Calculated properties

At the r²SCAN+rVV10 level, BaPtNi [Imma] shows a calculated energy gap of 0.00 eV. According to r²SCAN+SOC, Pd4Si [Cmmm, no. 65] has a V/N of 15.2 A^3/atom. According to r2SCAN, CdZn4Te5 [P3m1] (-2% biaxial strain in the (0001) plane) has a strain perpendicular to the (0001) plane of 1.118 %. According to HSE06, PdNiCuSi [I-4m2, no. 119] has an enthalpy of formation of -0.39 eV atom⁻¹. According to r2SCAN, Ba2AgAs [Fm-3m] (remark: without LO-TO splitting) has a highest Γ-point phonon frequency of 95 cm^-1. According to PBEsol, Hg2ZnSTe2 [Cm] (remark: without LO-TO splitting) has a highest Γ-point phonon frequency of 294 cm^-1. According to PBEsol, Si3Ge2Sn [I-4m2, no. 119] (remark: without LO-TO splitting) has a highest Γ-point phonon frequency of 450 cm^-1. According to PBEsol+D3(BJ), SrZnO2 [R-3m, no. 166] ((0001) plane strained biaxially by +1.2%) has a V/N of 18.4 A^3/atom. As measured, unstrained SrZnO2 (Pnma) has a volume of 13.90 Å³/atom (diffraction). At the PBEsol+SOC level, NaYO2 [R3m, no. 160] shows a calculated smallest valence-to-conduction band gap at the same k-point of 3.977 eV. At the TASK level, Ga2BiSbO8 [Immm, no. 71] shows a harmonic mean of the directional hole effective masses of 1.388 m_e. At the HSE06 level, RuGa2 [Fddd] (at 3 GPa) shows a largest Ru–ligand distance in the first coordination shell of 2.723 Å and a relative volume change of -1.584 %. According to SCAN, Na2InGaSe4 [I-4, no. 82] (external pressure of 1.5 GPa) has a calculated smallest valence-to-conduction band gap at the same k-point of 2.088 eV. According to r2SCAN, Lu2ScBiO6 [R3, no. 146] has a static dielectric constant κ of 26.8. At the PET-OMAD-S (machine-learned potential) level, Zn4AsPN6 [Cm] shows an enthalpy of formation of -0.27 eV atom⁻¹. According to PET-OMAD-S (machine-learned potential), La4BiAsSb2 [P2/m] has an enthalpy of formation of -1.09 eV atom⁻¹. According to HSE06, MgAsTe [Pmn21] (remark: doubtful: it includes the strain energy of another functional's geometry) has an enthalpy of formation of -0.36 eV atom⁻¹. At the rVV10 level, 1T-PtS2 [P-3m1, no. 164] (shear strain of +1.12% between the [1-100] and [0001] directions) shows an E_strained − E_unstrained of 0.202 meV/atom and a shearing stress of 0.300 GPa. At the MACE-MPA-0+D3(BJ) (machine-learned potential) level, Ca2Ta2O7 [C2/m, no. 12] shows a V/N of 16.2 A^3/atom. As measured, Ca2Ta2O7 (Fd-3m) has a volume of 12.67 Å³/atom (diffraction). According to PBEsol, Li4Al4Si3Ge [P-43m, no. 215] has a ρ of 2.350 g/cm3, a ⟨dNN⟩ of 2.555 Å, a length of lattice vector a of 5.913 Å, an average bond length from Ge to its 8 closest atoms of 2.567 Å and an average bond length from Si to its 8 closest atoms of 2.558 Å. According to r2SCAN, InGa2Al2As5 [I-4m2, no. 119] (under uniaxial strain of +3% in the [110] direction, other dimensions fixed) (remark: without LO-TO splitting) has a highest Γ-point phonon frequency of 371 cm^-1. According to HSE06, MgScSi2 [P4/mmm, no. 123] has an elastic modulus C13 of 56.02 GPa, an elastic modulus C33 of 198.3 GPa, an elastic modulus C44 of 35.22 GPa, a ν_VRH of 0.308, a polycrystalline longitudinal elastic wave velocity vl of 6.597 km s⁻¹ and a transverse sound velocity vt of the polycrystalline aggregate of 3.473 km s⁻¹. According to WC, AgGa2Ge [P4/mmm] (on the lattice of MgGa2Ge) has an electronic density of states near the Fermi level (within about 0.2 eV) of 0.337 states/eV per atom. According to PBEsol, delafossite PdCoO2 [R-3m, no. 166] (+1.6% equibiaxial strain in (10-10), other strain components zero) has a softest optical mode frequency at q = 0 (negative if unstable) of 156.9 cm^-1. At the HSE06 level, ZrTa2C [Cmmm] shows a softest optical mode frequency at q = 0 (negative if unstable) of 117.8 cm^-1.